{"formula": "α-AgGaO2", "xc": "r²SCAN", "lowest frequency by r2SCAN among the optical phonons at the zone's centre and the waves that double the cell [cm⁻¹]": 33}
{"formula": "Ir2FeGa", "sg": "Fm-3m, cubic", "xc": "r²SCAN", "formation energy [eV per atom]": -0.3}
{"formula": "Rh4GeP", "sg": "P4/mmm, tetragonal", "xc": "r²SCAN", "density [g/cm³]": 9.72, "energy above competing phases [meV/atom]": 19, "cohesive energy [eV/atom]": 5.48, "states at Fermi level [per eV per atom]": 0.45}
{"formula": "Bi2ScO4Br", "sg": "P4/mmm", "xc": "HSE06", "calculated least direct gap [eV]": 2.92}
{"formula": "spinel ZnSc2O4", "xc": "r²SCAN", "formation energy [eV per atom]": -3.2}
{"formula": "SiSeS", "sg": "Ima2, orthorhombic", "xc": "r²SCAN", "mean electron effective mass [electron masses]": 1.11}
{"formula": "LiRh", "sg": "P-6m2, hexagonal", "xc": "r²SCAN", "density [g/cm³]": 6.93, "states at Fermi level [per eV per atom]": 0.38}
{"formula": "half-Heusler MgPdSb", "xc": "PBEsol", "phonon-limited resistivity at 300 K along the best direction [μΩ cm]": 10.00, "ratio of the highest to the lowest resistivity by direction": 1.00, "phonon-limited resistivity at 77 K by Ziman's formula [μΩ cm]": 1.77, "rise of the phonon-limited resistivity with temperature at 300 K [% per K]": 0.35, "Drude lifetime of the electrons at 300 K [fs]": 12.7, "plasma energy in PBEsol [eV]": 6.21}
{"formula": "LiLaSe2", "sg": "I41/amd, tetragonal", "xc": "r²SCAN+rVV10", "density [g/cm³]": 4.79, "energy above competing phases [meV/atom]": 55, "cohesive energy [eV/atom]": 4.76}
{"formula": "Cu3TeS2", "sg": "P3m1, trigonal", "xc": "r²SCAN", "volume [Å³ per atom]": 19}
{"formula": "YAlBr6", "sg": "R3, rhombohedral", "xc": "r²SCAN+rVV10", "density [g/cm³]": 4.06, "energy above competing phases [meV/atom]": 21, "cohesive energy [eV/atom]": 3.79}
{"formula": "Rb2LiRhBr6", "sg": "P-3m1, trigonal", "xc": "r²SCAN+rVV10", "formation energy [eV per atom]": -1.4}
{"formula": "Na3H(OH)2", "sg": "Cm, monoclinic", "xc": "r²SCAN", "bulk modulus [GPa]": 32}
{"formula": "NiAsP", "sg": "Cc, monoclinic", "xc": "r²SCAN, of the electrons alone, at long wavelengths", "refractive index": 4.680, "birefringence": 0.486}
{"formula": "RuP4", "sg": "C2/c, monoclinic", "xc": "r²SCAN", "net magnetic moment [μB per atom]": 0.0}
{"formula": "NaLuSn", "sg": "F-43m, cubic", "xc": "G0W0@r²SCAN", "least direct gap by G0W0 from r2SCAN [eV]": 1.35, "excess of the least direct gap over the band gap by G0W0 from r2SCAN [eV]": 0.09}
{"formula": "ScOs2Si2", "sg": "I4/mmm, tetragonal", "xc": "isotropic Eliashberg theory in PBEsol", "superconducting temperature by isotropic Eliashberg theory [K]": 0.4}
{"formula": "KZn4P3", "sg": "R-3m, rhombohedral", "xc": "r²SCAN", "calculated band gap [eV]": 0.7}
{"formula": "LiSmSe2", "sg": "P3m1, trigonal", "case": "temperature: 300, carriers: holes, doping: 19", "xc": "r²SCAN's bands with HSE06's correction to the gap (with spin-orbit coupling)", "remark": "4f levels left out", "calculated band gap with spin-orbit coupling [eV]": 2.67}
{"formula": "SrLu2Po4", "sg": "P2/m", "xc": "r²SCAN+rVV10", "net magnetic moment [μB per atom]": 0.0}
{"formula": "TiSnS2", "sg": "R-3m, rhombohedral", "xc": "r²SCAN+rVV10, from the optical spectrum", "plasma energy of the free electrons [eV]": 5.25}
{"formula": "KBF4", "sg": "I-42m, tetragonal", "experiment": "KBF4 (Pnma): volume 13.97 Å³/atom (diffraction)", "xc": "PBEsol", "volume [Å³ per atom]": 16}
{"formula": "Sr2ZnGaS", "sg": "R3m, rhombohedral", "xc": "PBEsol", "resistivity at 300 K of a square wire 8 nm wide [μΩ cm]": 35.7}
{"formula": "Sc4Pt3", "sg": "P4/mmm", "case": "wavelength: 633, thickness: 10", "xc": "PBEsol", "chroma C*": 31, "share of sunlight that a flat surface absorbs [%]": 40, "transmittance of daylight through a film 10 nm thick [%]": 50, "width of the hyperbolic range of photon energy [eV]": 0.00, "contrast of the reflectance between polarisations at 633 nm [points]": 8}
{"formula": "ScTiRuB2", "sg": "Pmc21, orthorhombic", "xc": "r²SCAN", "resistivity at 300 K of a square wire 8 nm wide in r2SCAN [μΩ cm]": 15.0}
{"formula": "NaSnCl3", "sg": "R3c, rhombohedral", "xc": "r²SCAN+rVV10", "largest coupling of a shear thickness vibration [%]": 38.5}
{"formula": "Tl2PbW2O8", "sg": "R-3m, rhombohedral", "xc": "HSE06", "calculated band gap [eV]": 4.5}
{"formula": "Y3AlN", "sg": "Pm-3m, cubic", "xc": "phonons alone in r²SCAN, at 300 K", "mean free path of electrons at 300 K in r2SCAN [nm]": 9.1}
{"formula": "NaCaP", "sg": "F-43m, cubic", "xc": "r²SCAN+rVV10", "net magnetic moment [μB per atom]": 0.0}
{"formula": "BaZr2SnO6", "sg": "R3m, rhombohedral", "xc": "r²SCAN+rVV10", "volume [Å³ per atom]": 15}
{"formula": "Li3Pd2H5", "sg": "Immm", "xc": "isotropic Eliashberg theory in r²SCAN", "superconducting temperature by isotropic Eliashberg theory in r2SCAN [K]": 10.4}
{"formula": "Mo2CCl2", "sg": "P-3m1, trigonal", "xc": "r²SCAN+D4", "net magnetic moment [μB per atom]": 0.0}